Simulation summary

According to HISS, Zr₆CrSb₂ (P6̄2m) (-0.5% uniaxial strain along [1-100]) has a volume per atom of 21.3 Å^3/atom.

At the rev-vdW-DF2 level, BiN₉ (R3̄) shows a volume per atom of 13.9 Å^3/atom.

At the DFT (PBEsol) level, TiSn₃S₇Se (R3m) (+1% uniaxial strain along [0001]) shows a volume per atom of 22.8 Å^3/atom.

At the r2SCAN meta-GGA level, TaNb₃O₈F₄ (Pmm2) shows a volume per atom of 15.2 Å^3/atom.

According to r²SCAN+rVV10, Ge₃In₂Te₆ (R3̄m) has a volume per atom of 28.7 Å^3/atom.

According to rev-vdW-DF2, HfTi₄S₁₀ (P3̄m1) (+1.5% biaxial strain in the (0001) plane) has a volume per atom of 20.0 Å^3/atom.

At the r²SCAN+D3(BJ)-ATM level, lutetium monotelluride (P6̄m2) shows a volume per atom of 27.3 Å^3/atom. Experimentally, LuTe (Fm-3m) has a volume of 26.48 Å³/atom (diffraction).

At the vdW-DF3-opt2 level, BaAgSb (P6̄m2) shows a volume per atom of 31.2 Å^3/atom. When BaAgSb (P63/mmc) is measured, the volume is 30.99 Å³/atom (diffraction).

According to r²SCAN-L, B₅NAs₄ (R3m) has a volume per atom of 12.3 Å^3/atom.

According to rev-vdW-DF2, In₇GaSe₄S₄ (P3m1) (+3% biaxial strain in the (0001) plane) has a volume per atom of 28.7 Å^3/atom.

At the r2SCAN meta-GGA level, V₂CO (P6₃/mmc) shows a volume per atom of 9.1 Å^3/atom.

At the r2SCAN meta-GGA level, La4SnPbO10 (P2/m) shows a volume per atom of 13.9 Å^3/atom.

According to r2SCAN meta-GGA, Sn₃Si₂GeN₈ (Cm) (at 5 GPa) has a volume per atom of 10.8 Å^3/atom.

At the r2SCAN meta-GGA level, Mo4NbN4 (I4/m) shows a volume per atom of 10.8 Å^3/atom.

At the MACE-MPA-0 (machine-learned potential) level, Ni₂Co₃Ge (P3̄m1) shows a volume per atom of 11.3 Å^3/atom.

At the MACE-MPA-0 (machine-learned potential) level, BiPb₂NbO₆ (Amm2) shows a volume per atom of 17.6 Å^3/atom.

According to BEEF-vdW, UFe2Ge2 (I4/mmm) (remark: doubtful: the cell isn't fully relaxed) has a volume per atom of 15.9 Å^3/atom.

According to HSE06 hybrid DFT, CsKCu₂C₄ (P4/mmm) (+1% biaxial strain in the (001) plane) has a volume per atom of 27.2 Å^3/atom.

At the PET-OMat-S (machine-learned potential) level, LaGa₆Al (P4/mmm) (+2% uniaxial strain along [110]) shows a volume per atom of 20.6 Å^3/atom.

At the r²SCAN+SOC level, Y3Mg4Al2 (C2/m) shows a volume per atom of 24.4 Å^3/atom.

At the HSE06 hybrid DFT level, TiNb₄ (C2/m) (-1.6% uniaxial strain along [100]) shows a volume per atom of 17.6 Å^3/atom.

At the DFT (PBEsol) level, ZnInPO (Pmc2₁) (-2.25% uniaxial strain along [100]) shows a volume per atom of 17.5 Å^3/atom.

At the r2SCAN meta-GGA level, Ce₂Pd₄CuGa₃ (P4̄m2) (remark: doubtful) shows a volume per atom of 18.9 Å^3/atom.

According to PET-OMat-S (machine-learned potential), Li2MgSnTe4 (I-4) has a volume per atom of 33.7 Å^3/atom.